Computed values

| Compound | Space group | System | measured | Functional | Remark | Result |
|---|---|---|---|---|---|---|
| orthorhombic BiSrO₂I | Cmcm | -1% uniaxial strain along [100] | - | r2SCAN | - | reciprocal of the direction-averaged inverse hole effective mass 1.577 m_0 |
| monoclinic Sn₂Ge₅Se₇ | C2/m | - | - | PBEsol | - | average volume per atom 22.9 Å^3/atom |
| monoclinic PtPdGeSi | Pm | +1% biaxial strain in the (001) plane | - | PBEsol | - | unit-cell parameter a 5.746 angstrom; cell parameter along the b axis 3.600 angstrom; lattice parameter c 6.009 angstrom; density 10.75 g/cc; average nearest-neighbor distance ⟨d_NN⟩ 2.465 angstrom; distance from silicon to the closest atom in its first coordination shell 2.411 angstrom |
| chalcopyrite-type LiPN₂ | - | - | - | GW (G0W0@PBE) | - | calculated bandgap energy 5.28 eV |
| tetragonal SnZrSr₂O₆ | I4/m | on the lattice of Ba2ZrSnO6 | - | r2SCAN | - | electron effective mass 0.49 m_0 |
| ZrHfS₄ | - | 2D sheet, +2% biaxial strain in its plane | - | HSE06 | - | electron affinity 4.97 eV |
| rhombohedral VZrN₂ | R3̄m | at 6 GPa | - | PBEsol | - | N(E) within ~0.2 eV of E_F 0.469 states/eV per atom; average Fermi velocity 4.650 10⁵ m/s |
| tetragonal InAl₃N₄ | I4/mmm | - | - | LDA | doubtful | electron effective mass 0.33 m_0 |
| rhombohedral AgOs₂LiO₆ | R32 | - | - | PBEsol | - | N(E) within ~0.2 eV of E_F 0.596 states/eV per atom |
| orthorhombic MnP | Pnma | +3% uniaxial strain along [010] | unstrained MnP (Pnma): saturation moment per atom 0.65 μB (single crystal, 0 K) | PBE | - | net magnetization 0.73 μ_B/atom |
| hexagonal CrLaGe₃ | P6₃/mmc | spins ferromagnetic | CrLaGe3 (hexagonal perovskite, P63/mmc): ordered moment 1.4 μB (for Cr, 5 K, neutron powder diffraction) | PBEsol | - | N(E) within ~0.2 eV of E_F 0.393 states/eV per atom; spin polarisation in the vicinity of the Fermi level -45.06 %; largest local spin magnetic moment μ_spin 1.571 μ_B |
| B1 LiCl | - | at 6 GPa | LiCl (Fm-3m) at ambient pressure: volume 17.00 Å³/atom (diffraction) | CHGNet 0.3.0 (machine-learned potential) | - | average volume per atom 15.0 Å^3/atom |
| orthorhombic ZnSiN2 | Pna21 | +1.6% biaxial strain in the (010) plane | - | MACE-MPA-0 (machine-learned potential) | - | average volume per atom 10.9 Å^3/atom |
| cubic SnPtCdLi | F4̄3m | - | - | PBEsol | - | N(E) within ~0.2 eV of E_F 0.256 states/eV per atom; average Fermi velocity 10.11 10⁵ m/s; shear modulus (VRH average) 30.15 GPa; aggregate Young's modulus Y (VRH) 82.20 GPa; C11 115.2 GPa; C12 92.39 GPa |
| RuIrGa2 | P4/mmm | - | - | PBEsol | doubtful: it includes the strain energy of another functional's geometry | E_f -0.39 eV atom⁻¹ |
| tetragonal NbSnGe₂ | P4̄m2 | - | - | MACE-MPA-0 (machine-learned potential) | - | average volume per atom 27.7 Å^3/atom |
| tetragonal H₂O | P4₂nm | +2.4% uniaxial strain along [001] | unstrained H2O (ice, P63/mmc): optical gap 7.4 eV (ultraviolet absorption edge) | GW (G0W0@PBE) | - | calculated bandgap energy 8.97 eV |
| tetragonal Ge₂SeS | P4/mmm | - | - | PBE | - | E_f -0.21 eV atom⁻¹ |
| YAl3N4 | C2/m | - | - | PBE | - | electron effective mass 0.49 m_0 |
| cubic ZnO | F4̄3m | -2% biaxial strain in the (111) plane | unstrained ZnO (zinc blende, F-43m): band gap 3.27 eV | HSE06@PBE | - | calculated bandgap energy 2.36 eV |
| trigonal AgNa₂I₃ | P3̄m1 | +1.6% biaxial strain in the (0001) plane, other dimensions held | - | PBEsol | without LO-TO splitting | highest Γ-point phonon frequency 175 cm^-1 |
| hexagonal BN | P6̄m2 | +3% biaxial strain in the (0001) plane | unstrained BN (hexagonal, AA' stacking, P63/mmc): highest zone-centre phonon 1366 cm⁻¹ (Raman spectroscopy) | GFN1-xTB (tight binding) | without LO-TO splitting | highest Γ-point phonon frequency 1086 cm^-1 |
| MnSi2O5 | C2/c | no spin | - | r2SCAN | doubtful: it includes the strain energy of another functional's geometry | ΔE vs. FM start 3533 meV per Mn atom |
| tetragonal Bi₃Ba₄NaO | I4/mcm | - | - | MACE-MPA-0 (machine-learned potential) | - | average volume per atom 36.9 Å^3/atom |